Computed values

Ba2LaNbO6 (C2/m), +2% uniaxial strain along [010]; HSE06+BSE (remark: doubtful); binding energy of the lowest direct exciton: 0.635 eV; refractive index at 589 nm with excitons: 2.234
monoclinic AlGa₃N₃As (Pm), constrained to the In₃AlN₃As lattice; SOGGA11; density of states within about 0.2 eV of the Fermi level: 0.067 states/eV per atom
orthorhombic MoRuNb₂ (Pmmm); vdW-DF2 (remark: without LO-TO splitting); highest zone-center phonon frequency: 245 cm-1
rhombohedral In₃NO₃ (R3̄m); PET-OMAD-S (machine-learned potential); mean lattice thermal conductivity at 300 K: 17.89 W/(m K); lattice thermal conductivity across the c axis at 300 K: 16.70 W/(m K); lattice thermal conductivity along the c axis at 300 K: 20.29 W/(m K); mean lattice thermal conductivity at 300 K with a single isotope of each element: 17.92 W/(m K)
zinc-blende AlAs (F4̄3m), ε_biax = -0.75% in the (001) plane; LDA; volume: 22.2 Å³/atom; vs expt.: unstrained AlAs (F-43m): volume 22.67 Å³/atom (diffraction)
orthorhombic ordered Ta₃Mo₀.₅W₁.₅ (Amm2); r2SCAN; density of states within about 0.2 eV of the Fermi level: 0.812 states/eV per atom
orthorhombic TiAuAgCs₂S₄ (C222); rVV10; hole mass (harmonic mean over directions): 0.813 m_e
matlockite (PbFCl) (P4/nmm); HSE06; calculated band gap: 4.52 eV; vs expt.: optical gap 4.59 eV (single crystal, transmission edge)
hexagonal PtLaTe (P6̄m2); r2SCAN; lowest optical phonon at the zone centre (negative if imaginary): -41.84 cm⁻¹
monoclinic Ga₃InN₃As (Cm); SevenNet-l3i5 (machine-learned potential); lowest optical phonon at the zone centre (negative if imaginary): 69.56 cm⁻¹
rhombohedral Al₅Mo (R3̄c); EAM (force field); volume: 17.0 Å³/atom; vs expt.: volume 15.47 Å³/atom (diffraction)
CrTaAs2 (P-3m1); LDA; density of states within about 0.4 eV of the Fermi level: 0.705 states/eV per atom; largest spin moment on one atom: 2.537 μB